YCuTeS (P21/c) by r2SCAN+rVV10 → density 6.06 g/cm³, energy above competing phases 17 meV/atom, cohesive energy 4.88 eV/atom
ScPtSi (Pnma) by revTPSS → volume 16.3 Å³/atom
Cu4O3 (I41/amd, No. 141) by DFT-r2SCAN → energy of formation -0.65 eV/atom
PaNiAg4 (F-43m, No. 216) by DFT-r2SCAN → density 10.87 g/cm³, energy above competing phases 377 meV/atom, cohesive energy 3.48 eV/atom, states at Fermi level 0.82 per eV per atom
Ni10Si3O16 (R-3m, No. 166) by r2SCAN+U → energy of formation -1.83 eV/atom
Zr4PtSi4(017) slab (Amm2, No. 38) by DFT-r2SCAN → surface energy 2.14 J/m2
ZrNb3Fe6Ga2 (P3m1, No. 156) by DFT-r2SCAN → density 8.23 g/cm³, energy above competing phases 26 meV/atom, cohesive energy 5.11 eV/atom, states at Fermi level 0.81 per eV per atom
NiPt(101) slab (I41/amd, No. 141) by DFT-r2SCAN → surface energy 2.04 J/m2
RhSi3 (Cmce, No. 64) by DFT-r2SCAN → volume 15.1 Å³/atom
Al2TiTe5 (C2/m, No. 12) by r2SCAN+rVV10 → density 4.87 g/cm³, energy above competing phases 39 meV/atom, cohesive energy 3.72 eV/atom, states at Fermi level 0.37 per eV per atom
Mg7NiMn6O14 (P4mm, No. 99) by r2SCAN+U → bulk modulus 164 GPa
Bi2O3 (R-3m) by DFT-r2SCAN → energy of formation -0.99 eV/atom; vs experiment: Bi2O3 (P21/c): formation enthalpy = -137.1 kcal/mol (291 K)
Mg3Sb2As4 (C2/m, No. 12) by r2SCAN+rVV10 → density 4.70 g/cm³, energy above competing phases 200 meV/atom, cohesive energy 2.83 eV/atom, states at Fermi level 0.04 per eV per atom
Co6Ni2B (P4/mmm, No. 123) by DFT-r2SCAN → largest atomic moment 2.13 μB, magnetisation 1.37 T, size of the spin polarisation at Fermi level 51 %, lead of parallel spins over the best other order 16 meV per magnetic atom
V9InSn2 (Cmcm) by DFT-r2SCAN → energy of formation -0.07 eV/atom
Lu2RuO6 (C2/c, No. 15) by DFT-HSE06 → net moment 0.00 μB/atom
hexagonal CoO by r2SCAN+U+rVV10 → volume 11.8 Å³/atom; vs experiment: CoO (Fm-3m): volume = 9.71 Å³/atom (diffraction)
ZnTiN2 (Pmc21, No. 26) by DFT-HSE06 → calculated band gap 3.07 eV
Ca4TiAs4 (C2/c) by DFT-r2SCAN → net moment 0.00 μB/atom
Ca5P3 (P63/mcm, No. 193) by r2SCAN+rVV10 (remark: the magnetic order is undecided) → largest atomic moment 0.06 μB, magnetisation 0.06 T, size of the spin polarisation at Fermi level 6 %
Cd2InSbTe2(132) slab (Imm2, No. 44) by DFT-r2SCAN → surface energy 0.33 J/m2
ThPt3 (Pm-3m, No. 221) by DFT-r2SCAN → net moment 0.00 μB/atom
V2Fe4BeSi(111) slab (P4/mmm, No. 123), nonmagnetic calculation by DFT-r2SCAN → work function 4.19 eV
Sc2Te3 (R-3c) by diffusion Monte Carlo on cohesion (with LDA's fixed nodes) → cohesive energy by diffusion Monte Carlo 4.32 eV per atom; vs experiment: Sc2Te3 (phase not stated): cohesive energy = 4.38 eV per atom (heats of formation)